First-principles data

Within PBE, InK6As3 [P21/m, monoclinic] is found to have a ΔHf of -0.41 eV/atom. ScInTe3 [Cm, monoclinic] was studied in PBE+D3(BJ), where its ΔHf equals -0.69 eV/atom. Ga5InP5As [P3m1, trigonal] was studied in PBE, where its ΔHf equals -0.37 eV/atom. Within PBE, Al7BN8 [P3m1] is found to have a ΔHf of -1.24 eV/atom. Within PBEsol+D3(BJ), In2S2Se [C2] (remark: doubtful: it includes the strain energy of another functional's geometry) is found to have a ΔHf of -0.64 eV/atom. Within PBE, Ag2BrI [R3m] (remark: doubtful: it includes the strain energy of another functional's geometry) is found to have a ΔHf of -0.37 eV/atom. Within PET-MAD-S 1.6 (machine-learned potential), HfZrBr5Cl [Cm, monoclinic] (remark: doubtful: it includes the strain energy of another functional's geometry) is found to have a ΔHf of -1.75 eV/atom. Nb2S3Te [Pmn21, orthorhombic] was studied in PET-OMat-S (machine-learned potential) (remark: doubtful: it includes the strain energy of another functional's geometry), where its ΔHf equals -0.86 eV/atom. Within PET-MAD-S 1.6 (machine-learned potential), PdAuSn8 [C222] is found to have a ΔHf of -0.06 eV/atom. Within PBE, GeSiO4 [P21/c, monoclinic] is found to have a ΔHf of -2.01 eV/atom. Within PBEsol, MnCoNi2B2 [Fmm2] is found to have a ΔHf of -0.32 eV/atom. SnPbS2 [P4/mmm] was studied in r2SCAN (remark: doubtful: it includes the strain energy of another functional's geometry), where its ΔHf equals -0.55 eV/atom. Al4NbTi [Amm2, orthorhombic] was studied in PBE, where its ΔHf equals -0.34 eV/atom. GaNi2Sb [Pmn21, orthorhombic] was studied in PBE (remark: doubtful: it includes the strain energy of another functional's geometry), where its ΔHf equals -0.24 eV/atom. Within PBEsol, delta′-Ti2N is found to have a ΔHf of -1.47 eV/atom. Experiment gives Ti2N (P42/mnm) a formation enthalpy of -397.4 kJ/mol, or -1.373 eV/atom (handbook value quoted as experimental). Within PBE, Y2C electride [R-3m, rhombohedral] is found to have a ΔHf of -0.36 eV/atom.